Calculated properties

1. MgCu2SiTe4 (I-42m): PBEsol heat of formation -0.23 eV per atom
2. rhombohedral InFeB2O6 (R-3): PBEsol (remark: not the ground state) maximum local spin moment 3.975 Bohr magnetons
3. hexagonal Hf4Al3 (P6/mmm): PBEsol (remark: doubtful: two programs disagree under PBEsol) phonon-limited resistivity along the c axis at 300 K 14.13 μΩ·cm, λ_ep 0.238
4. tetragonal NbNi2Si2 (P4/mbm): SOGGA11 heat of formation -0.36 eV per atom
5. monoclinic HfTaSi2CGe3 (Cm): MACE-MPA-0 (machine-learned potential) heat of formation 0.06 eV per atom
6. tetragonal Hf2ZrIn (P4/mmm): r2SCAN V/N 22.4 Å3/atom
7. hexagonal BaAu (P63/mmc): PBEsol V/N 33.3 Å3/atom [experiment: BaAu (Pnma): volume = 32.83 Å³/atom (diffraction)]
8. tetragonal B5N4Sb (I-4): AFQMC cohesive energy 5.397 eV per atom
9. hexagonal Ba2CuAu (P63/mmc): HSE06 elastic stiffness constant C33 22.29 GPa, elastic stiffness constant C44 4.37 GPa, highest Γ-point phonon frequency of the simulation cell 125.5 1/cm, excess enthalpy over a mechanical mixture of P63/mmc BaCu and P63/mmc BaAu -44.35 meV atom⁻¹, isotropic Poisson ratio (VRH) 0.308, polycrystalline longitudinal elastic wave velocity v_l 2.249 km/s
10. Mg2AgZnHg2 (C2/m): PBEsol+D3 (remark: doubtful: it includes the strain energy of another functional's geometry) excess enthalpy over a mechanical mixture of R-3m Mg2AgZn3 and R-3m Mg2AgHg3 -12.04 meV atom⁻¹
11. trigonal CaMg2Bi2 (P-3m1): LDA V/N 28.7 Å3/atom [experiment: volume = 29.76 Å³/atom (diffraction)]
12. tetragonal Zr2N2S (I4/mmm): HSE06 computed VBM–CBM gap 2.11 eV [experiment: Zr2N2S (P63/mmc): optical gap = 2.9 eV (film, nanostructure, 99 nm, ellipsometry)]